YGa$_2$Al$_3$N$_6$ (space group Cm) by DFT (PBE) => crystal density 4.479 g/cc, mean distance to the closest neighbouring atom 1.943 angstrom, a-axis length 11.84 angstrom, unit-cell edge length b 3.261 angstrom, unit-cell parameter c 7.766 angstrom, lattice angle β of the conventional cell 103.4 deg
GdNbO4 (space group Cmmm) by DFT (PBE) => formation energy per atom -3.00 eV per atom
ordered Sc$_{0.4}$Ga$_{0.2}$Al$_{0.4}$N (space group Imm2) by DFT (PBEsol) => V/N 12.1 Å3/atom
cubic perovskite cesium lead trifluoride, [001] axis strained uniaxially by -0.5% by DFT (PBEsol) => V/N 22.1 Å3/atom [measured: unstrained CsPbF3 (Pm-3m): volume = 21.77 Å³/atom (diffraction)]
AgLaNCl (space group R3m) by rev-vdW-DF2 => V/N 20.3 Å3/atom
AlBN$_2$ (space group Amm2) by HSE03 => computed E$_{gap}$ 3.60 eV
B5AlP4As2 (space group Cm) by DFT (PBEsol) => V/N 13.5 Å3/atom
Mg$_3$Cd$_3$S$_5$Se (space group P3m1), cell parameters taken from Mg$_3$Zn$_3$S$_5$Se by DFT (r2SCAN) => hole eff. mass (directional harmonic avg.) 0.500 m_0
ScAl$_3$O$_6$ (space group Cm) by GW (G₀W₀@PBE) => computed direct band gap 7.236 eV
NaLaTi2O6 (space group P4/mmm) by DFT (PBEsol) => V/N 11.6 Å3/atom
ordered SrHf$_{0.5}$Ti$_{0.5}$O$_3$ (space group Amm2) by DFT (PBEsol) => maximum distance from O to its first-shell neighbors 2.062 angstrom
MoSi2-type Hf$_2$Cu, [001] axis strained uniaxially by +2.4% by DFT (PBE) => near-Fermi-level density of states (DOS, window half-width ≈ 0.2 eV) 0.503 states/eV per atom, Fermi-surface average of v$_F$ 3.933 10⁵ m/s, ΔE vs. the undeformed cell 3.306 meV atom⁻¹, uniaxial stress σ (positive in tension) 2.384 GPa
ordered MoS$_{0.5}$SeTe$_{0.5}$ (space group P3m1), under biaxial strain of +1.5% in the (0001) plane by rSCAN => hole eff. mass (directional harmonic avg.) 0.830 m_0
ordered In$_{0.5}$Ga$_{0.25}$Al$_{0.25}$P$_{0.5}$As$_{0.5}$ (space group Pm), Pm site ordering, fraction of unlike pairs = 62% by DFT-LDA => computed E$_{gap}$ 0.27 eV
ordered Ta$_{0.5}$Nb$_{0.5}$N (space group P$\bar{6}$) by rSCAN (remark: doubtful: it includes the strain energy of another functional's geometry) => formation energy per atom -1.39 eV per atom
Y3Sc2Al2N7 (space group R3m), -1.5% biaxial strain in the (0001) plane by DFT (PBE) => perpendicular strain ε$_⊥$ along the (0001) normal 0.652 %
SnSi4C5 (space group P3m1) by DFT (PBEsol) => a-axis length 3.174 angstrom, unit-cell parameter c 13.06 angstrom, crystal density 4.241 g/cc, mean distance to the closest neighbouring atom 1.900 angstrom
InAlO$_3$ (space group Pm$\bar{3}$m) by DFT (PBE) => near-Fermi-level density of states (DOS, window half-width ≈ 0.2 eV) 0.268 states/eV per atom, Voigt–Reuss–Hill shear modulus 80.76 GPa, Young's modulus (Voigt–Reuss–Hill average) 210.3 GPa, elastic stiffness c11 262.1 GPa, elastic stiffness c12 134.9 GPa, elastic stiffness c44 94.76 GPa
ordered In$_{0.5}$Ga$_{0.25}$Al$_{0.25}$Sb (space group Pmm2) by DFT-LDA => lowest optical-branch frequency at the BZ center (negative for an imaginary mode) 41.00 cm^-1
PbAl$_2$TiO$_6$ (space group I$\bar{4}$2m) by DFT (PBE) => crystal density 6.475 g/cc, mean distance to the closest neighbouring atom 1.986 angstrom, a-axis length 5.309 angstrom, unit-cell parameter c 7.372 angstrom, mean distance between the lead site and the 20 closest atoms 2.906 angstrom
cubic hafnium dioxide, pressurized to 9 GPa by GW (G₀W₀@PBEsol) => computed direct band gap 5.437 eV [measured: HfO2 (phase not stated) at ambient pressure: smallest direct gap = 5.9 eV]
Fe$_2$Co$_7$Mn (space group P3m1) by DFT (PBE) (remark: doubtful) => net magnetic moment μ 1.44 μB per atom
Fe$_3$CoPt$_4$Ag$_4$ (space group Pmm2) by PET-OMat-S (machine-learned potential) => Voigt–Reuss–Hill shear modulus 54.86 GPa, Young's modulus (Voigt–Reuss–Hill average) 145.7 GPa, polycrystalline Poisson's ratio ν (Hill average) 0.328, v$_L$ (polycrystal) 4.043 km s⁻¹, v$_t$ (polycrystal) 2.045 km s⁻¹, Debye temperature derived from elastic moduli 275.7 K
Mg$_6$ZnS$_7$ (space group R$\bar{3}$m) by SevenNet-0 (machine-learned potential) (remark: without LO-TO splitting) => highest optical phonon frequency at Γ 318 cm^-1
FeCoNi (space group P3m1) by PET-OMat-S (machine-learned potential) => V/N 11.1 Å3/atom
ZrTiO4 (space group Pmmm), +2% uniaxial strain along [001] by PET-MAD-S 1.6 (machine-learned potential) => ΔE vs. the undeformed cell 5.336 meV atom⁻¹, uniaxial stress σ (positive in tension) 7.253 GPa
CSi$_3$ (space group P$\bar{4}$m2) by DFT (PBEsol) => formation energy per atom 0.24 eV per atom
ordered Hg$_{0.5}$Zn$_{0.5}$S (space group P3m1), pressurized to 2 GPa by MACE-MPA-0 (machine-learned potential) => lowest optical-branch frequency at the BZ center (negative for an imaginary mode) 45.83 cm^-1
SrZrO$_3$ (strontium zirconium oxide) (space group Cmcm), under biaxial strain of -2.25% in the (001) plane by CHGNet 0.3.0 (machine-learned potential) => ΔE vs. the undeformed cell 10.41 meV atom⁻¹, mean in-plane stress σ$_∥$ (positive = tensile) -5.189 GPa
ordered Hg$_{0.2}$Zn$_{0.8}$S$_{0.6}$Se$_{0.4}$ (space group Cm), under biaxial strain of +1% in the (0001) plane by WC => V/N 22.2 Å3/atom
Sn (space group Fm-3m) by DFT (PBEsol) => V/N 26.4 Å3/atom [measured: Sn (I41/amd): volume = 27.06 Å³/atom (298 K, diffraction)]
ordered Hf$_{0.75}$Zr$_{0.25}$C (space group Cmmm) by DFT (PBE) => near-Fermi-level density of states (DOS, window half-width ≈ 0.2 eV) 0.141 states/eV per atom